With GGA-PBEsol, we obtain for Au3RbNI (P3m1) a lattice parameter a of 5.684 Å, a c-axis length of 6.076 Å, a density of 7.984 g/cm^3 and an average nearest-neighbor distance of 2.398 Å.
With r2SCAN+D3(BJ), we obtain for Al2NP (P3m1) an atomic volume of 13.7 Å^3/atom.
Calculations on YScN2 (P3m1) with HSE yield a theoretical energy band gap of 2.38 eV.
Calculations on PbCs2Se3 (C2/m) with GGA-PBEsol (remark: doubtful) yield a conduction-band effective mass of 0.34 m0.
With LDA, we obtain for Al4YBN6 (P3m1) a conduction-band effective mass of 1.57 m0.
With r²SCAN, we obtain for NbAgO3 (Fd-3m) (remark: doubtful) a harmonic average of the effective mass of holes over crystal directions of 1.091 m0.
With GW (G₀W₀@PBE), we obtain for ordered Sn0.5Ge0.5O2 (Pmn21) a theoretical Eg (direct) of 1.967 eV.
With optB86b-vdW, we obtain for FeSi-type RuSi a theoretical energy band gap of 0.24 eV. Measurements on RuSi (P213) find a band gap of 0.26 eV (electrical transport).